First-principles data

NbIrIn(10-10) slab (space group P-62m), film thickness 6.7 Å by PBEsol+DMFT -> largest lasting moment of a d shell in the paramagnet 0.370 μB, largest instantaneous moment of a d shell 1.846 μB, mass enhancement of the quasiparticles 1.166
rhombohedral perovskite LaNiO3(11-20) slab, film thickness 5.4 Å by HSEsol -> calculated band gap 1.13 eV; vs experiment: bulk LaNiO3 (R-3c): band gap 0 eV (a metal, no gap)
Au3Sn2Bi(010) slab (space group P2_1/m), film thickness 8.4 Å by r2SCAN -> work function 4.30 eV
C15 TiCo2, substitutional Si impurity at the Co site (Si_Co), site fraction 1/16 by PBEsol -> density of states within about 0.4 eV of the Fermi level 1.348 states/eV per atom
CuCdAlS3 (space group Cm) by PET-OMAD-S (machine-learned potential) -> volume 20.0 Å³/atom
Pt3In(100) slab (space group I4/mmm), film thickness 8.1 Å by PBEsol -> surface energy 1.70 J/m2
Ti3Sn (space group Pm-3n), substitutional Cd impurity at the Sn site (Cd_Sn), site fraction 1/8 by PBEsol -> density of states within about 0.4 eV of the Fermi level 1.465 states/eV per atom
ScCo2Al (space group Pm-3m) by r2SCAN (remark: doubtful: the cells may be in different spin or electronic states, so their differences needn't come from the stated change) -> volume 13.0 Å³/atom
Cr3Mn4(101) slab (space group I4/mmm), film thickness 8.2 Å by HSEsol -> density of states within about 0.2 eV of the Fermi level 0.679 states/eV per atom
Rb2VF2Cl4(110) slab (space group C2/m), film thickness 11.2 Å by HSE06 -> net magnetic moment 0.11 μB/atom
tetragonal YNbO4 (space group I4_1/a), substitutional Te impurity at the Nb site (Te_Nb), 25% Te doping by B3LYP -> net spin moment of the cell 1 μB
MoPd3(100) slab (space group I4/mmm), film thickness 3.8 Å by rev-vdW-DF2 -> density of states within about 0.2 eV of the Fermi level 1.261 states/eV per atom
stillwellite-type BaBAsO5, neutral native B interstitial (B_i), 24-atom supercell, elemental reference states by HSE06 -> formation energy 0.30 eV
YScIrZn (space group F-43m) by PBEsol (remark: without LO-TO splitting) -> highest zone-center phonon frequency 215 cm-1
TaNb4Mo5(110) slab (space group P4/mmm), film thickness 9.0 Å by HSE06 -> calculated band gap 0.00 eV
kotulskite (PdTe), (10-10) face, film thickness 14.4 Å by r2SCAN -> mean distance to the nearest neighbour 2.766 Å, distance between the film's outermost nuclei 13.05 Å, shortest distance between two atoms 2.741 Å
Y4Au3Zn (space group Pmm2), neutral Y-on-Au antisite (site 2 of 3), 32-atom cell by PBEsol -> density of states within about 0.4 eV of the Fermi level 0.893 states/eV per atom
GeSb2Te4 (space group R3m), substitutional Co impurity at the Ge site (Co_Ge), site fraction 1/4 by rev-vdW-DF2 -> substitution energy 1.24 eV
In8P3As5 (space group R3m), neutral O interstitial, 48-atom cell, from the pure elements by AM05 (remark: doubtful: it includes the strain energy of another functional's geometry) -> formation energy -1.31 eV
TiMo2Al8 (space group Cm), neutral missing Al atom (v_Al) (site 8 of 8), 33-atom supercell, elemental reference states by HSE06 (remark: doubtful: it includes the strain energy of another functional's geometry) -> formation energy 2.11 eV
Ba3Ta2O7 (space group I4/mmm), substitutional Y impurity at the Ta site (Y_Ta), site fraction 1/4 by r2SCAN -> substitution energy -2.92 eV
MgCd2ZnS4 (space group I-4), neutral Zn-on-Cd antisite (site 2 of 2), 32-atom cell, from the pure elements by r2SCAN -> formation energy -0.18 eV
Ta2W4Mo (space group R-3m), substitutional Nb impurity at the W site (Nb_W) (next to 3 Mo, 4 Ta and 7 W), site fraction 1/16 by HSE06 -> substitution energy 0.17 eV
GaAl4AsSb4(11-20) slab (space group R3m), film thickness 6.4 Å by HSE06 -> electron affinity 4.70 eV